C4H10CaN2O10 (C2/c): calculated and measured properties

Volume
- calculated, r2SCAN+rVV10: 9.04 Å³/atom
- experiment: 9.79 Å³/atom (293 K, diffraction)